Simulation summary

Crystal & Symmetry & Case & Theory & Remark & Result & measured \\
\hline
TiTaO4 & Cmmm & - & PBEsol & - & cell length a 6.619 Å; cell length b 6.748 Å; unit-cell edge length c 2.984 Å & - \\
Sn₃Se₅S & R3, #146 & - & PBE+D3(BJ) & - & cell length a 6.591 Å; unit-cell edge length c 17.92 Å; density ρ 5.787 g/cm3; mean distance to the closest neighbouring atom 2.667 Å; mean interlayer distance 5.973 Å & - \\
GaCuO₂ & - & nanosheet & PBEsol & - & cell length a 3.061 Å; distance between the outermost atomic planes 8.786 Å & - \\
InAg & P6̄m2, #187 & - & PBE & - & cell length a 3.241 Å; unit-cell edge length c 4.688 Å & - \\
Pb₄SSeTe₂ & P1̄, #2 & - & PBEsol & - & cell length a 4.399 Å; cell length b 7.612 Å; unit-cell edge length c 7.618 Å; density ρ 8.251 g/cm3; mean distance to the closest neighbouring atom 3.049 Å; mean bond length at the Pb site for 6-fold coordination 3.113 Å & - \\
CsBr & I4/mmm, #139 & at a (001) biaxial strain of -1.5% & PBE & - & cell length a 5.145 Å; unit-cell edge length c 7.419 Å & - \\
ilmenite-type LiAsO₃ & R3̄, #148 & - & PBEsol & - & cell length a 4.846 Å; unit-cell edge length c 14.22 Å & a = 4.808, c = 14.21 Å (trigonal) \\
NiRuSi₂ & P2₁, #4 & Au(Ni) defect, biaxial ε_∥ = -2% on (001), doping level 1/8 & PBEsol & - & cell length a 4.467 Å; cell length b 4.510 Å; unit-cell edge length c 4.719 Å; average distance from the impurity site to the 13 nearest atoms 2.676 Å; ΔV_atom/V_atom 1.420 % & - \\
Al₂CdSe₄ & C2, #5 & - & r2SCAN & - & cell length a 8.232 Å; cell length b 10.76 Å; unit-cell edge length c 5.822 Å; density ρ 4.392 g/cm3; mean distance to the closest neighbouring atom 2.436 Å; mean bond length at the Cd site for 4-fold coordination 2.662 Å & Al2CdSe4 (tetragonal, chalcopyrite type, I-4): density = 4.54 g/cm³ (calculated from X-ray cell) \\
HfC & P6₃mc, #186 & - & PBE & - & cell length a 3.679 Å; unit-cell edge length c 10.80 Å & - \\
Sb4Se3Te3 & P-1 & P substituting for Te (3-fold site), 1 in 9 & PBEsol & - & cell length a 4.098 Å; cell length b 7.117 Å; unit-cell edge length c 9.937 Å; average distance from the impurity site to the 3 nearest atoms 2.648 Å; ΔV_atom/V_atom -2.343 % & - \\
NbTaC₂ & P6̄m2, #187 & - & PBE & - & cell length a 3.055 Å; unit-cell edge length c 5.749 Å; density ρ 10.65 g/cm3; mean distance to the closest neighbouring atom 2.273 Å; shortest nearest-neighbor distance 2.270 Å & - \\
B20 CoGe & - & Zn(Ge) defect, 1/16 substitution & PBEsol & - & cell length a 4.574 Å; average distance from the impurity site to the 13 nearest atoms 2.635 Å; ΔV_atom/V_atom -0.084 % & - \\
AgCoY₂Sb₂ & R3m, #160 & Pt(Ag) defect, Pt doping level: 14.3% & PBEsol & - & cell length a 4.546 Å; unit-cell edge length c 22.32 Å; average distance from the impurity site to the 8 nearest atoms 2.822 Å; ΔV_atom/V_atom -0.203 % & - \\
W₂Si₃C₅ & P3m1, #156 & N(C) defect (site 5 of 5), N doping level: 6.67% & PBEsol & doubtful: the cells may differ in a second way, such as a distortion that only some of them made, so their differences needn't come from the stated change & cell length a 3.081 Å; unit-cell edge length c 13.66 Å; average distance from the impurity site to the 4 nearest atoms 1.994 Å; ΔV_atom/V_atom -0.565 % & - \\
Mg5ZnO6 & Amm2 & Li substituting for Mg (site 4 of 5), 5% Li & r2SCAN & - & cell length a 4.188 Å; cell length b 3.484 Å; unit-cell edge length c 18.07 Å; average distance from the impurity site to the 5 nearest atoms 2.095 Å; ΔV_atom/V_atom -0.589 % & - \\
In3Ga2P4As & R3m & Si substituting for P (site 4 of 4), 8.33% Si & PBEsol & - & cell length a 4.074 Å; unit-cell edge length c 49.75 Å; average distance from the impurity site to the 4 nearest atoms 2.471 Å; ΔV_atom/V_atom 0.291 % & - \\
CuSrP & P6₃/mmc, #194 & Zn(Cu) defect, 1/8 substitution & PBEsol & - & cell length a 4.052 Å; unit-cell edge length c 8.553 Å; average distance from the impurity site to the 3 nearest atoms 2.375 Å; ΔV_atom/V_atom 0.605 % & - \\
Ga₂AlIn₃P₃As₃ & Cm, #8 & - & PBEsol & - & cell length a 7.044 Å; cell length b 12.22 Å; unit-cell edge length c 7.096 Å & - \\
Ti2NbN3 & I4/mmm & W substituting for Nb, 1 in 5 & r2SCAN & - & cell length a 3.041 Å; unit-cell edge length c 12.88 Å; average distance from the impurity site to the 6 nearest atoms 2.151 Å; ΔV_atom/V_atom -0.527 % & - \\
orthorhombic MgLiN & - & - & PBEsol & - & cell length a 7.151 Å; cell length b 3.480 Å; unit-cell edge length c 4.989 Å & a = 7.159, b = 3.507, c = 5.014 Å (powder, on the paper's own axes) \\
ZnFeNa₂As₂ & P4̄m2, #115 & - & PBEsol & not the ground state & cell length a 3.975 Å; unit-cell edge length c 7.151 Å & - \\
MoSiC₂ & P3m1, #156 & - & r2SCAN & - & cell length a 3.111 Å; unit-cell edge length c 5.544 Å & - \\
PbPTe3 & - & S substituting for P in a sheet, 1 in 6 & r2SCAN & - & cell length a 7.496 Å; distance between the outermost atomic planes 3.925 Å; average distance from the impurity site to the 4 nearest atoms 2.716 Å; relative variation of the area per atom 0.844 % & - \\